Simulation summary

Cd14O(BO3)8 [P1]
functional: r2SCAN
cell volume per atom: 12.4 A^3/atom

KIr2Si2 [I4/mmm]
functional: r2SCAN
cell volume per atom: 18.5 A^3/atom

Hf5Hg3N3 [P3m1]
functional: r2SCAN
cell volume per atom: 16.1 A^3/atom

tungsten disulfide [P31m]
functional: r2SCAN+D4
cell volume per atom: 18.7 A^3/atom
measured: WS2 (R3m): volume 17.74 Å³/atom (diffraction)

CsTiTaO5 [Pnma]
functional: HSE06
cell volume per atom: 15.7 A^3/atom

Hf2BBi2 [P-3m1]
functional: r2SCAN
cell volume per atom: 23.9 A^3/atom

Cd14SnTe16 [P-42m]
functional: r2SCAN+rVV10
cell volume per atom: 34.9 A^3/atom

glaserite-type Tl2MoO4 [P-3m1]
functional: r2SCAN
cell volume per atom: 19.8 A^3/atom
measured: volume 19.68 Å³/atom (350 K, diffraction)

CaNb2Se4 [Pbcm]
functional: r2SCAN
cell volume per atom: 22.8 A^3/atom

vanadium dioxyfluoride [Cc]
functional: r2SCAN
cell volume per atom: 12.1 A^3/atom

BaMg2Ga2N4 [P4/m]
functional: r2SCAN+rVV10
cell volume per atom: 13.2 A^3/atom

Li2FeAlO4 [C222_1]
functional: r2SCAN+U
cell volume per atom: 11.0 A^3/atom

AgAu2TaTe4 [P-42m]
functional: r2SCAN+rVV10
cell volume per atom: 30.7 A^3/atom

cubic spinel CuIn5S8
functional: r2SCAN
cell volume per atom: 22.1 A^3/atom

Tl3NbO4 [Pmn21]
functional: HSE06
cell volume per atom: 23.5 A^3/atom

ThMo4Ge2 [Pnnm]
functional: r2SCAN
cell volume per atom: 18.1 A^3/atom

Fe3Sn [R-3m]
functional: r2SCAN
cell volume per atom: 14.1 A^3/atom
measured: Fe3Sn (P63/mmc): volume 13.98 Å³/atom (diffraction)

ZnWN2 [R3m]
functional: r2SCAN
cell volume per atom: 10.5 A^3/atom

CsZn2AlTe4 [Ima2]
functional: HSE06+D3
cell volume per atom: 35.8 A^3/atom

WFeGe [F-43m]
functional: r2SCAN
cell volume per atom: 14.6 A^3/atom

InNbTe2 [P-6m2]
functional: r2SCAN+rVV10
cell volume per atom: 26.1 A^3/atom

RbZnHTe [P21/m]
functional: r2SCAN+rVV10
cell volume per atom: 29.5 A^3/atom

Pb2SnO4 [P42/mbc]
functional: r2SCANh
cell volume per atom: 17.5 A^3/atom

Sc2Fe2I [P63/mmc]
functional: r2SCAN
cell volume per atom: 20.3 A^3/atom